| Formula | Space group | Case | expt. | Theory | Result |
|---|---|---|---|---|---|
| CoAu2AgIn2 | R3m | on the lattice of PdAu2AgIn2 | - | DFT (r2SCAN) | mean distance to the nearest neighbour 2.730 Å; mean distance from the Co site to its 7 nearest neighbours 2.800 Å |
| monoclinic Ag3InP2O8 | C2/m | +3% biaxial strain in the (001) plane | - | DFT (LDA) | mean electron effective mass 0.41 electron masses |
| cubic UIr2 | Fd-3m | - | density 19.62 g/cm³ (MgCu2 type (C15), 293 K, X-ray powder diffraction), a = 7.495 Å (C15) | DFT-PBEsol | density 20.15 g/cm³; mean distance to the nearest neighbour 2.779 Å; lattice constant a 7.431 Å; mean distance from the Ir site to its 6 nearest neighbours 2.627 Å |
| tetragonal Ba2ZrSnO6 | P4/mmm | - | BaZr0.5Sn0.5O3 (alloy, Pm-3m): band gap 4.2 eV (UV-vis diffuse reflectance at room temperature) | PBE0 | theoretical band gap 4.8 eV |
| rhombohedral Mg6SnSSe6 | R3m | - | - | TM | theoretical smallest direct gap 1.860 eV |
| Mn4AuC2As | P-6m2 | - | - | PET-OMat-S (machine-learned potential) | lowest optical phonon at the zone centre (negative if imaginary) 57.36 cm⁻¹ |
| trigonal Li14Mn2O9 | P-3 | - | - | AM05 | largest spin moment on one atom 4.112 μB |
| Ti5Al | P-62m | - | - | DFT (r2SCAN) | lattice constant a 5.026 Å; lattice constant c 4.632 Å; density 4.363 g/cm³; mean distance to the nearest neighbour 2.824 Å |